Simulation summary

At the HSE06 level, Ge3Si5 (P3m1) (-1% biaxial strain in the (0001) plane) shows a theoretical smallest direct gap of 1.204 eV.

According to LDA, Al4Mg3 (No. 12) ((001) in-plane biaxial strain of -1%) has a lattice parameter a of 9.682 angstrom, a length of lattice vector b of 2.915 angstrom, a c-axis lattice parameter of 8.897 angstrom, a volumetric mass density of 2.402 g/cm^3, an average nearest-neighbour interatomic distance of 2.893 angstrom and a shortest Al nearest-neighbour distance of 2.875 angstrom.

At the PBE level, SnCd2GeO6 (No. 146) (in the Zn2SnGeO6 lattice) shows a min. optical phonon freq. at Γ (imag. as negative) of 79.89 cm⁻¹, a mean clamped-ion dielectric constant of 4.752 and a polarization-averaged long-wavelength refractive index of 2.180.

At the SevenNet-l3i5 (machine-learned potential) level, Sn2PbBaO6 (No. 38) ((001) in-plane biaxial strain of +3%) shows a strain-induced change in total energy of 20.64 meV/atom and an average in-plane normal stress (+ tensile, − compressive) of 7.237 GPa.

At the PBE+U level, Cr2Fe2NiO8 (No. 64) shows a net magnetic moment μ of 0.61 μ_B/atom.

At the PBE level, NiZrSi2 (No. 31) ((001) in-plane biaxial strain of +1.6%) shows a mean atomic volume of 14.8 Å^3/atom.

At the PET-OMAD-S (machine-learned potential) level, ZnF2 (No. 62) (under 2.5 GPa) shows a mean atomic volume of 11.1 Å^3/atom. When ZnF2 (P42/mnm) at ambient pressure is measured, the volume is 11.56 Å³/atom (diffraction).

At the PBEsol+D3 level, InLiSe2 (No. 33) ((010) in-plane biaxial strain of -1%) shows a theoretical smallest direct gap of 1.663 eV. Experimentally, unstrained InLiSe2 (Pna21) has a band gap of 2.8 eV (295 K, optical absorption).

At the LDA+SOC level, a 2D slab of Ge2SeTe (uniaxial strain of +2% in the sheet plane, transverse to the shortest primitive vector) shows a theoretical smallest direct gap of 0.703 eV.

According to PBE, AlGa2BN4 (No. 6) (in the In2AlBN4 lattice) has a theoretical smallest direct gap of 1.559 eV.

According to PBE, β-Al2Ca3N4 (uniaxial strain ε = +2% along [001]) has a theoretical bandgap of 2.63 eV.

At the GW (G0W0 from PBEsol) level, WMoO4 (P-6m2) (-0.5% uniaxial strain along [1-100]) shows a theoretical bandgap of 1.29 eV.

According to PBEsol, matlockite-type BaFI (No. 129) (uniaxial strain ε = -2.25% along [110]) (remark: doubtful: it relaxed to a cell whose proportions differ from the given one's by over 8%) has a mean atomic volume of 27.6 Å^3/atom. Experimentally, unstrained BaFI (P4/nmm) has a volume of 28.74 Å³/atom (diffraction).

At the PET-OMAD-S (machine-learned potential) level, ZrSi2O6 (No. 21) (uniaxial strain ε = +2% along [100]) shows a mean atomic volume of 17.2 Å^3/atom.

At the PBEsol level, AlBN2 (P3m1) (+3% biaxial strain in the (0001) plane) shows a strain-induced change in total energy of 23.40 meV/atom and an average in-plane normal stress (+ tensile, − compressive) of 14.58 GPa.

According to non-SCC DFTB (tight binding), beta-tridymite SiO2 ((11-20) in-plane biaxial strain of -1%) has a mean atomic volume of 16.1 Å^3/atom. When unstrained SiO2 (P63/mmc) is measured, the volume is 15.23 Å³/atom (diffraction).